Computed values

According to r²SCAN, a Ru2Si(001) slab [Pnma] has a vacuum work function of 4.62 eV.
According to r²SCAN, ordered Hf0.5Ti0.5IrPt2 [I4/mmm] has a shear elastic modulus of 141 GPa and an elastic modulus of 362 GPa.
According to DFT-LDA, AlTaO4 [I41md] has a volume per atom of 10.1 Å3/atom. As measured, AlTaO4 (C2/m) has a volume of 11.73 Å³/atom (diffraction).
According to HSE, Bi2Zn2Sb4Te4Se2S5 [P-3m1] has a theoretical smallest direct band-gap energy Eg,dir of 0.81 eV and a theoretical band gap with SOC of 0.36 eV.
According to HSE, Ca4Ga2As2Te3 [R-3m] has a theoretical bandgap energy of 0.37 eV.
According to r²SCAN, ordered Hg0.5Cd0.5In2Se4 [F-43m] (temperature: 300, doping: 20) has a peak σS² along the most favorable axis relative to σS² along the least favorable axis at equal n-type doping (300 K) of 1.0, a Nv*K* for holes (p = 10²⁰ cm⁻³, T = 300 K) of 7.0 and a best-to-worst-axis S²σ ratio at 300 K, at the hole concentration that maximizes the best-axis S²σ of 1.0.
According to r²SCAN, BaSrMgMoO6 [F-43m] has a theoretical bandgap energy of 2.46 eV.
At the r²SCAN+U level, lithium ferrite [P4_332] shows a theoretical density of 4.74 g/cm³ and a formation energy with respect to competing phases of -16 meV per atom. As measured, it has a density of 4.752 g/cm³ (inverse spinel).
According to r²SCAN+rVV10, LiSc2Te4 [R-3m] has a shear elastic modulus of 14 GPa and an elastic modulus of 36 GPa.
According to r²SCAN, AcRu2Ge2 [P4/nmm] has a volume per atom of 19.5 Å3/atom.
At the GGA-PBEsol level, YZr4C4N [I4/mmm] shows a net spin moment of 0.00 μB/atom.
At the r²SCAN level, Y2Cu5Be2Al3 [Pmmn] shows a bulk modulus of 112 GPa.
According to r²SCAN, Ti5Ge4 [P63/mcm] has a theoretical bandgap energy of 0.00 eV.
According to r²SCAN, a neutral missing Te atom (VTe) in CaAl2Te4 [I422] has a M_tot(with vacancy) − M_tot(pristine) of 0.00 μB.
According to r²SCAN, ZnPdSe2 [P4_2/mmc] has a shear elastic modulus of 14 GPa and an elastic modulus of 38 GPa.
At the G0W0@r²SCAN (with r²SCAN's spin-orbit coupling added) level, Ag15Hg(AsO4)(SO4)3Te4 [R3] shows a theoretical lowest direct energy gap at the G0W0 level including spin–orbit interaction of 1.27 eV and a theoretical G0W0+SOC direct–fundamental gap difference of 0.06 eV.
At the GGA-PBEsol level, Ta5C3N3 [C2/m] shows a theoretical density of 13.05 g/cm³, a formation energy with respect to competing phases of 121 meV per atom and a N(EF) of 0.28 per eV per atom.
At the a learned potential, on a structure that the potential relaxed and DFT didn't level, BeSi4O9 [C2] shows an equilibrium volume V0 from ML force field relaxation only (no DFT relaxation) of 13.03 Å3/atom, an energy of formation ΔEf from a machine-learned interatomic potential at the geometry optimized with that potential rather than DFT of -3.151 eV per atom and a ΔE_MLIP vs. competing phases (MLIP-relaxed, not DFT-relaxed) of 36 meV per atom.
According to HSE, Pb5O8 [C2/m] has a theoretical smallest direct band-gap energy Eg,dir of 2.38 eV, a theoretical band gap with SOC of 2.10 eV, a theoretical density of 8.69 g/cm³ and a formation energy with respect to competing phases of 21 meV per atom. As measured, Pb5O8 (phase not stated) has a density of 9.514 g/cm³ (tetragonal).
At the r²SCAN level, BaSr3Be4F16 [P-4] shows an E_form of -3.90 eV per atom.
At the r²SCAN level, a neutral missing O atom (VO) in CuAl3O6 [R3] (O-rich) shows an E_form of 2.62 eV.
At the r²SCAN level, Hf2TiO6 [P2_1/c] shows a shear elastic modulus of 80 GPa and an elastic modulus of 211 GPa.
According to r²SCAN+rVV10, ordered Sn0.5Ge0.5Te [Pmc2_1] has a theoretical density of 6.13 g/cm³, a formation energy with respect to competing phases of 44 meV per atom and a crystal binding energy relative to isolated atoms of 3.27 eV per atom.
According to r²SCAN, Hf18C12Te5 [P-31m] has a shear elastic modulus of 96 GPa and an elastic modulus of 239 GPa.